[r2SCAN] Mg₃Pt₄In₄ (Immm, orthorhombic): V/N = 19 Å^3/atom
[r2SCAN] HoAlGe (Cmcm, orthorhombic): C_abs/V of a small sphere in water (400–700 nm) = 11 μm²/μm³, C_abs/V of a small sphere in water (700–1350 nm) = 4.4 μm²/μm³
[r2SCAN] β-Nb2N (P-31m): minimum Nb–N interatomic distance = 2.16 Å
[r2SCAN] K₄Ge₉O₂₀ (I4₁/a, tetragonal): C11 = 104 GPa, C12 = 25.7 GPa, C13 = 41.0 GPa, C33 = 117 GPa, C44 = 39.8 GPa, C66 = 28.1 GPa
[r²SCAN+rVV10] HfZr₂Bi₃ (Cmcm, orthorhombic): real part of the relative permittivity at 633 nm = 7.5, ε2 at 633 nm = 22
[r2SCAN] hcp Ag (P6₃/mmc, hexagonal): occupation n_4d per Ag atom = 9.9, band center ε_4d − EF of occupied Ag states = -4.75 eV
[r2SCAN] Ag5BiS4 (Pmmn): Bader volume averaged over Ag sites = 19.8 Å3, Bader volume averaged over Bi sites = 23.6 Å3, Bader volume averaged over S sites = 23.5 Å3
[r2SCAN] La₂Ag₃Zn₄In (P4̄m2, tetragonal): average net Bader charge per La atom = 1.56 e, average net Bader charge per Ag atom = -0.75 e, average net Bader charge per Zn atom = -0.17 e, average net Bader charge per In atom = -0.19 e
[r2SCAN] SrNi₂P₄ (Fddd, orthorhombic): ε2 at 3 eV excluding the intraband (Drude) term = 12, ε2 at 5 eV excluding the intraband (Drude) term = 7.7
[r²SCAN shifted to the HSE06 gap] Li₃Y₃PaS₈ (R3̄m, rhombohedral): static refractive index n(0) = 2.29, optical permittivity ε_opt = 5.23, refractive index at a wavelength of 589 nm = 2.29, double refraction at long wavelengths = 0.149, birefringence at 589 nm = 0.114, photon energy at which the direct absorption coefficient reaches 1 μm⁻¹ = 1.56 eV
[r2SCAN] MnPd₅P (P4/mmm, tetragonal): spontaneous magnetization = 0.52 T, spin polarisation at the Fermi level = 36 % [observed: saturation moment per atom 0.5714 μB (anti-CeCoIn5-type tetragonal, powder, 2 K, isothermal magnetization)]
[r2SCAN] YPd2Sn2 (I4/mmm): DOS at the Fermi level (SOC included) = 0.49 per eV per atom
[r2SCAN] CsCl-type PrZn: average net Bader charge per Pr atom = 1.10 e, average net Bader charge per Zn atom = -1.10 e
[r²SCAN+rVV10] C₁₁H₁₀N₂O₂ (Cc, monoclinic): average net Bader charge per C atom = 0.38 e, average net Bader charge per H atom = 0.08 e, average net Bader charge per O atom = -1.18 e, average net Bader charge per N atom = -1.28 e
[r²SCAN+rVV10] C₄H₆AgF₆N₂Sb (P2₁/c, monoclinic): E_form = -0.9 eV atom⁻¹
[HSE06] HgZrF6 (Fm-3m): calculated bandgap energy = 6.0 eV
[HSE06] Ca₂YRuO₆ (Pc, monoclinic): calculated smallest direct gap = 2.94 eV
[r2SCAN] Mn₄CuAl₅ (P4/mmm, tetragonal): elastic shear modulus = 79.9 GPa, E = 191 GPa, ν = 0.19, density = 5.08 g/cm3, K = 102 GPa, universal anisotropy factor AU = 1.5
[r2SCAN] SrCuZn3 (Cmcm): compression modulus = 59 GPa
[r2SCAN] La2Cu3Ga2 (C2/m): La 5d partial density of states at the Fermi level per eV per La atom = 1.20, La 4f partial density of states at the Fermi level per eV per La atom = 0.10, Cu 3d partial density of states at the Fermi level per eV per Cu atom = 0.13, Ga 4s partial density of states at the Fermi level per eV per Ga atom = 0.044, Ga 4p partial density of states at the Fermi level per eV per Ga atom = 0.73
[r2SCAN] Sc₂Mg₈Ag (P4/mmm, tetragonal): calculated bandgap energy = 0.0 eV
[r2SCAN] Y₆AgSe₅ (C2/m, monoclinic): DOS(EF) = 0.39 per eV per atom
[r2SCAN] Au₃In₂ (P3̄m1, trigonal): principal EFG component Vzz at the In site = -2.67 ×10²¹ V/m², quadrupole asymmetry parameter for indium = 0.00, magnitude of the In quadrupole coupling constant = 49.9 MHz, highest NQR transition frequency for In = 8.32 MHz
[r²SCAN+rVV10 shifted to the HSE06 gap] RbNa₂InBr₆ (R3, rhombohedral): static refractive index n(0) = 1.77, optical permittivity ε_opt = 3.13, refractive index at a wavelength of 589 nm = 1.81, double refraction at long wavelengths = 0.002, birefringence at 589 nm = 0.002, reciprocal dispersive power = 24